ordered Ga₀.₂Al₀.₈N [Imm2, orthorhombic] was studied in GGA-PBEsol, where its low-frequency dielectric constant equals 8.9.
Within G0W0+BSE, Ba₂AlTaO₆ (barium aluminum tantalate) [Fm3̄m, cubic] (at 5 GPa) is found to have a binding energy Eb of the lowest-energy direct exciton of 0.739 eV and a n(589 nm) with excitonic effects of 2.189.
Mg₄AsSe₂Cl [I4/mmm, tetragonal] was studied in HSE, where its crystal density equals 3.670 g cm⁻³, its mean nearest-neighbour (NN) spacing equals 2.648 Å, its a-axis length equals 5.369 Å, its length of lattice vector c equals 11.48 Å and its mean Mg–neighbor distance (6 nearest neighbors) equals 2.751 Å.
Within TM, intermetallic Mo₂IrNi [Pmmm, orthorhombic] is found to have a mean density of states in a window of roughly ±0.2 eV centred on EF of 0.738 states/eV per atom and an avg. Fermi velocity vF of 3.771 10⁵ m/s.
Within r²SCAN, ZrTiN₂O [C2/m, monoclinic] (remark: doubtful) is found to have a conduction-band effective mass of 0.94 m₀.
silver indium gallium oxide (Ag₃In₂GaO₆) [C2/m, monoclinic] was studied in GGA-PBEsol, where its atomic volume equals 13.7 Å3/atom.
Within HSE, Ru4Al3Si [Pmmm] is found to have a theoretical E_gap of 0.00 eV.
Within rev-vdW-DF2, intermetallic PtPd₂Cd [P4/mmm, tetragonal] is found to have a lowest optical-branch frequency at the BZ center (negative for an imaginary mode) of 111.2 cm^-1.
Within r²SCAN, intermetallic YTi₂Al₉ [P3̄m1, trigonal] is found to have a mean density of states in a window of roughly ±0.4 eV centred on EF of 0.432 states/eV per atom, a modulus of rigidity (Hill average) of 70.93 GPa, a polycrystalline Young's modulus (Hill) of 172.9 GPa, an ω_max(Γ) of the simulation cell of 367.1 cm^-1, a mixing energy relative to YAl₃ and TiAl₃ in the Pm3̄m structure of 29.74 meV per atom and a νH of 0.219.
K₂ScBO₄ [I4̄, tetragonal] was studied in optPBE-vdW, where its conduction-band effective mass equals 0.50 m₀.
Within r2SCAN+D3(BJ), scandium yttrium oxide (Sc₃YO₆) [R3̄, rhombohedral] is found to have an E_form of -3.81 eV atom⁻¹.
Al2Tl2OSe3 [P3m1] was studied in r²SCAN (remark: without LO-TO splitting), where its top zone-centre optical mode equals 434 cm^-1.
intermetallic Co₄Ni₅ [I4/mmm, tetragonal] was studied in GGA-PBEsol, where its elastic modulus C13 equals 188.0 GPa, its elastic modulus C33 equals 331.6 GPa, its elastic modulus C44 equals 170.5 GPa, its largest atomic spin magnetic moment equals 1.674 Bohr magnetons, its νH equals 0.282 and its polycrystalline longitudinal sound velocity equals 6.512 km s⁻¹.
LaCr₂Ge₂C [P4/mmm, tetragonal] was studied in MN15-L, where its net magnetic moment μ equals 0.77 μ_B/atom.
Within r²SCAN, zinc-blende aluminum arsenide [F4̄3m, cubic] (+3.6% shear strain between [001] and [110]) is found to have a strain-induced change in total energy of 5.418 meV per atom and a tangential stress of 2.110 GPa.
Within LDA, intermetallic Ta₃Al₅ [Cmmm, orthorhombic] is found to have an atomic volume of 15.7 Å3/atom.
Within r²SCAN, cesium lead fluoride (CsPb₂F₅) [I4/mmm, tetragonal] (+0.8% uniaxial strain along [100]) is found to have a low-frequency dielectric constant of 21.2.
AlB₄P₃As₂ [R3m, rhombohedral] (at 3 GPa) was studied in SG4, where its atomic volume equals 13.5 Å3/atom.
wurtzite aluminum nitride was studied in PBEsol+D3(BJ), where its atomic volume equals 10.3 Å3/atom. In the lab, AlN (P63mc) shows a volume of 10.43 Å³/atom (diffraction).
sinoite (disilicon dinitride oxide) was studied in evGW0@PBEsol, where its theoretical E_gap equals 7.25 eV.
Ba2Zn4AlGaIn2 [Amm2] was studied in GGA-PBEsol, where its mean density of states in a window of roughly ±0.2 eV centred on EF equals 0.411 states/eV per atom, its modulus of rigidity (Hill average) equals 25.40 GPa, its polycrystalline Young's modulus (Hill) equals 65.36 GPa, its νH equals 0.286, its polycrystalline longitudinal sound velocity equals 3.705 km s⁻¹ and its polycrystalline transverse sound velocity equals 2.027 km s⁻¹.
rock-salt InAs [Fm-3m] (+2% biaxial strain in the (001) plane) was studied in HISS, where its lowest optical-branch frequency at the BZ center (negative for an imaginary mode) equals 65.10 cm^-1.
Within PET-OMat-S (machine-learned potential), Sn2Pb2S3Se [Pmmm] (remark: doubtful: the cell and its end members may not have kept one structure) is found to have a mixing energy relative to Pb₄S₃Se and Sn₄S₃Se in the Pmmm structure of 9.928 meV per atom.
Within HSE06+D3(BJ), MgVI4 [P2/m] is found to have a net magnetic moment μ of 0.50 μ_B/atom.